Computed values

LaYAl₂O₆ in Imm2, orthorhombic, uniaxially strained by -4.5% along [001], zero transverse strain by PBEsol -> computed bandgap energy 4.09 eV
ordered Ta₀.₅Nb₀.₅Bi in Imm2, orthorhombic by r²SCAN -> computed bandgap energy 0.00 eV
Ca₂NbSnO₆ in Pmm2, orthorhombic by WC -> computed bandgap energy 0.00 eV
KCl in P6₃/mmc, hexagonal by PBEsol -> computed bandgap energy 4.58 eV [measured: KCl (NaCl structure, Fm-3m): band gap = 8.5 eV (approximate value)]
ordered Mg₀.₂Zn₀.₈O in I4̄m2, tetragonal, at 5 GPa by SCAN -> computed bandgap energy 1.54 eV [measured: Mg0.2Zn0.8O (wurtzite, P63mc): band gap = 3.58 eV (film, 300 K, UV-Vis transmittance and reflectance)]
Bi₂SeTe₂, 2D sheet by r²SCAN -> computed bandgap energy 1.31 eV
Pd4GeSi in P-6m2, on the lattice of Ni4GeSi by r²SCAN -> computed bandgap energy 0.00 eV
chalcopyrite BeSiN₂ by PBE -> computed bandgap energy 3.56 eV
ordered Mg₀.₅Zn₀.₅S₀.₅Se₀.₅ in P3m1, trigonal, uniaxial strain ε = +1.6% along [0001] by PBEsol0 -> computed bandgap energy 3.57 eV
AlB₂N₃ in Cmcm, orthorhombic, at 4 GPa by LDA -> computed bandgap energy 2.50 eV
Ag₂CuSn in I4̄m2, tetragonal by rVV10 -> computed bandgap energy 0.00 eV
Al2PBr in P-6m2, at 2 GPa by PBE0 -> computed bandgap energy 0.00 eV
ordered AlAs₀.₅Sb₀.₅ in R3m, rhombohedral, (0001) in-plane biaxial strain of -1.5% by mBJ -> computed bandgap energy 1.09 eV
Hf3Nb3C4 in P3m1, at 12 GPa by LDA -> computed bandgap energy 0.00 eV
Nb₂VRu₃Si₃ in Amm2, orthorhombic by PBE -> computed bandgap energy 0.00 eV
SnHfS₂Se₂ in P3m1, trigonal by HSE06@PBE -> computed bandgap energy 1.34 eV
ordered Sn₀.₅Ge₁.₅SiN₄ in Pm, monoclinic, +1.6% equibiaxial strain in (001), other strain components zero by LDA -> computed bandgap energy 2.09 eV
MgSnN₂ in R3m, rhombohedral, in the MgGeN₂ lattice by HSE06 -> computed bandgap energy 1.46 eV [measured: unstrained MgSnN2 (alloy, Fm-3m): band gap = 2.3 eV]
ordered Ga₀.₅Al₀.₅N in P3m1, trigonal, (0001) in-plane biaxial strain of -0.5% by PBE -> computed bandgap energy 2.80 eV
Al3InP4 in Amm2 by HSE06@PBE -> computed bandgap energy 2.10 eV
ordered FeS₀.₅Se₀.₅ in P4mm, tetragonal by PBE (remark: doubtful) -> computed bandgap energy 0.00 eV
V₂Ir₃Cu₃ in P4̄m2, tetragonal, at 20 GPa by PW91 -> computed bandgap energy 0.00 eV
SiGe in P3m1, +3% biaxial strain in the (11-20) plane by HSE06 -> computed bandgap energy 0.64 eV [measured: Si0.5Ge0.5 (alloy, amorphous): optical gap = 1.45 eV (film, hydrogenated a-Si,Ge:H, about 50 at.% Ge, glow discharge, Tauc plot)]
CdSc4Te7 in P-3m1 by PBE -> computed bandgap energy 0.30 eV